{"formula": "LiF", "sg": "Fm-3m", "observed": "band gap = 13.6 eV (direct)", "xc": "r2SCAN+D3(BJ)", "computed smallest direct gap [eV]": 10.35}
{"formula": "Hf2ZrO6", "sg": "I4/mmm, no. 139", "case": "at p = 4 GPa", "xc": "CHGNet 0.3.0 (machine-learned potential)", "volume [Å³/atom]": 10.9}
{"formula": "HfWO4", "sg": "P2_1, no. 4", "case": "applied [100]–[010] shear of +3%", "xc": "GGA-PBEsol", "mean distance to the nearest neighbour [Å]": 2.044, "shortest distance from W to its first shell of neighbours [Å]": 1.988, "longest distance from W to its first shell of neighbours [Å]": 2.169}
{"formula": "NaBiS2", "sg": "P4/mmm", "xc": "GGA-PBEsol", "density [g/cm³]": 5.492, "mean distance to the nearest neighbour [Å]": 2.748}
{"formula": "smithsonite (ZnCO3)", "sg": "R-3c, no. 167", "observed": "volume = 9.39 Å³/atom (diffraction)", "xc": "GGA-PBEsol", "volume [Å³/atom]": 9.3}
{"formula": "PbTiO3", "sg": "Amm2", "xc": "rev-vdW-DF2", "energy relative to the Pm-3m structure [meV/atom]": -11.93}
{"formula": "In4P3Sb", "sg": "Amm2", "xc": "DFT-LDA", "formation energy [eV/atom]": -0.13}
{"formula": "cubic SrTiO3", "sg": "Pm-3m", "case": "at 4 GPa", "observed": "SrTiO3 (Pm-3m) at ambient pressure: a = 3.905 Å; SrTiO3 (cubic, Pm-3m) at ambient pressure: density = 5.11 g/cm³", "xc": "GGA-PBEsol", "lattice constant a [Å]": 3.869, "density [g/cm³]": 5.260, "mean distance to the nearest neighbour [Å]": 2.095, "shortest distance from Sr to its first shell of neighbours [Å]": 2.736, "longest distance from Sr to its first shell of neighbours [Å]": 2.736, "change in volume [%]": -2.038}
{"formula": "ordered AlP0.5As0.5", "sg": "R3m, no. 160", "xc": "PET-OMat-S (machine-learned potential)", "shear modulus (Hill average) [GPa]": 42.78, "Young's modulus (Hill average) [GPa]": 107.5, "energy relative to the Cm structure [meV/atom]": 2.21, "Poisson's ratio (Hill average)": 0.257, "Vickers hardness (empirical estimate) [GPa]": 6.460, "longitudinal speed of sound in a polycrystal [km/s]": 6.609}
{"formula": "14H-SiC", "case": "+1.5% (10-10) biaxial strain, out-of-plane dimension fixed", "observed": "unstrained SiC (phase not stated): electron mass = 0.6 m_e (mean value)", "xc": "GFN1-xTB (tight binding)", "mean electron effective mass [m_e]": 0.63}
{"formula": "RuCo", "sg": "R-3m, no. 166", "xc": "GGA-PBE", "remark": "not the ground state", "density [g/cm³]": 10.72, "mean distance to the nearest neighbour [Å]": 2.581, "lattice constant a [Å]": 2.614, "lattice constant c [Å]": 12.56, "mean distance from the Ru site to its 12 nearest neighbours [Å]": 2.598}
{"formula": "NaC", "sg": "I41/acd", "case": "+1.5% biaxial strain in the (001) plane", "xc": "GLLB-SC", "computed band gap [eV]": 6.50}
{"formula": "Al2PSb", "sg": "P3m1", "case": "-0.5% uniaxial strain along [11-20]", "xc": "PET-OMAD-S+D3(BJ) (machine-learned potential)", "remark": "without LO-TO splitting", "highest zone-center phonon frequency [cm-1]": 416}
{"formula": "InNbO4", "sg": "P-4m2, no. 115", "case": "at p = 6 GPa", "xc": "GW (G0W0@PBE)", "computed band gap [eV]": 3.04}
{"formula": "ordered MgBr1.5I0.5", "sg": "P3m1, no. 156", "case": "ε = +3% along [11-20], all other strain components zero", "xc": "PBE+D3(BJ)", "remark": "without LO-TO splitting", "highest zone-center phonon frequency [cm-1]": 313}
{"formula": "NaBiZr2O6", "sg": "R3, no. 146", "xc": "r2SCAN meta-GGA", "lowest optical phonon at the zone centre (negative if imaginary) [cm⁻¹]": 107.3, "mean electronic relative permittivity": 4.765, "long-wavelength refractive index (mean over directions)": 2.183, "birefringence (extraordinary less ordinary index)": -0.100}
{"formula": "GaPb3", "sg": "Fm-3m, no. 225", "xc": "GGA-PBE", "density of states within about 0.2 eV of the Fermi level [states/eV per atom]": 0.636}
{"formula": "Ti3HfCN3", "sg": "Amm2, no. 38", "case": "+2.25% (100) biaxial strain, out-of-plane dimension fixed", "xc": "WC", "density of states within about 0.2 eV of the Fermi level [states/eV per atom]": 0.391}
{"formula": "lacunar spinel Mo4AlS8", "sg": "F-43m, no. 216", "observed": "volume = 17.65 Å³/atom (diffraction)", "xc": "MACE-MPA-0 (machine-learned potential)", "volume [Å³/atom]": 18.1}
{"formula": "TaSn2S3Se3", "sg": "P3m1", "case": "at 0.5 GPa", "xc": "GGA-PBEsol", "density of states within about 0.2 eV of the Fermi level [states/eV per atom]": 0.250}
{"formula": "GaAlInP3", "sg": "P3m1, no. 156", "xc": "r2SCAN meta-GGA", "hole mass (harmonic mean over directions) [m_e]": 0.283}
{"formula": "ordered GeS0.5Te0.5", "sg": "Cm, no. 8", "xc": "GGA-PBEsol", "mean electron effective mass [m_e]": 0.16}
{"formula": "HfNbCN", "sg": "P4/mmm, no. 123", "xc": "GGA-PBE", "density of states within about 0.2 eV of the Fermi level [states/eV per atom]": 0.367, "mean Fermi velocity [10⁵ m/s]": 7.662}
{"formula": "Ti2Ru3RhAl2", "sg": "P4/mmm, no. 123", "case": "(001) biaxial strain, ε = -2%", "xc": "GGA-PBEsol", "volume [Å³/atom]": 13.5}
{"formula": "Ag3TaSb2O9", "sg": "P-3m1", "xc": "GGA-PBE", "remark": "doubtful: it includes the strain energy of another functional's geometry", "formation energy [eV/atom]": -1.16}
{"formula": "Au4Ag", "sg": "C2/m, no. 12", "xc": "GGA-PBE", "density of states within about 0.2 eV of the Fermi level [states/eV per atom]": 0.276}
{"formula": "HfZrC2O8", "sg": "I-4m2, no. 119", "case": "at p = 1.5 GPa", "xc": "GGA-PBEsol", "volume [Å³/atom]": 9.2}
{"formula": "Na2LiSbO4", "sg": "P-6m2, no. 187", "xc": "PBE+D4", "remark": "doubtful: it includes the strain energy of another functional's geometry", "formation energy [eV/atom]": -1.38}
{"formula": "ZrTa2C3", "sg": "P-3m1, no. 164", "case": "ε = +2.4% along [0001], all other strain components zero", "xc": "GGA-PBEsol", "remark": "without LO-TO splitting", "highest zone-center phonon frequency [cm-1]": 640}
{"formula": "Li5MnCo4O10", "sg": "C2/m, no. 12", "xc": "PBE+U", "volume [Å³/atom]": 8.4}
{"formula": "Mg4PbSiO8", "sg": "F-43m, no. 216", "xc": "GGA-PBEsol", "shear modulus (Hill average) [GPa]": 67.67, "Young's modulus (Hill average) [GPa]": 176.2, "elastic constant C11 [GPa]": 216.6, "elastic constant C12 [GPa]": 114.1, "elastic constant C44 [GPa]": 81.53}
{"formula": "AuCNS", "sg": "P6_3mc, no. 186", "xc": "GW (G0W0@PBE)", "computed band gap [eV]": 1.90}